Calculated properties

crystal; space group; system; method; remark; result; experimental value
KPrS2; R-3m; -; PBEsol; -; average volume per atom 26.7 A^3/atom; volume = 27.77 Å³/atom (302 K, diffraction)
FeNi2Ga; P4/mmm; under 7.5 GPa; HSE06; -; net magnetic moment μ 0.99 μB/atom; FeNi2Ga (orthorhombic martensite) at ambient pressure: saturation moment per atom = 0.792 μB (5 K)
MgZn4S3Se2; R3m; -; MACE-MPA-0 (machine-learned potential); -; average volume per atom 22.2 A^3/atom; -
LiO2I; C2/c; -; MACE-MPA-0 (machine-learned potential); without LO-TO splitting; highest optical phonon frequency at Γ 532 cm⁻¹; -